Computed values

crystal & space group & case & theory & volume [Å³ per atom] & expt. \\
\hline
rock-salt SnS & #225 & - & MACE-MPA-0 (machine-learned potential) & 25 & volume = 24.39 Å³/atom (diffraction) \\
CuSbBr$_{4}$ & #10 & 1 GPa & LDA & 25 & - \\
Li$_{2}$La$_{2}$PbSi$_{2}$ & #36 & - & PET-OMat-S (machine-learned potential) & 23 & - \\
CaS & #194 & - & PBE & 28 & CaS (Fm-3m): volume = 23.03 Å³/atom (diffraction) \\
Mn$_{2}$FeNi & #123 & -0.75% strain applied along the [110] axis & PBE & 12 & - \\
ordered WSe$_{1.5}$S$_{0.5}$ & #8 & +1.6% equibiaxial strain in (001) & rev-vdW-DF2 & 21 & - \\
SrZrO3 & P4/mbm & - & SevenNet-l3i5 (machine-learned potential) & 14 & SrZrO3 (Pnma): volume = 13.79 Å³/atom (diffraction) \\
Ruddlesden–Popper Sr$_{3}$Ru$_{2}$O$_{7}$ & #139 & - & PBEsol & 13 & volume = 12.96 Å³/atom (diffraction) \\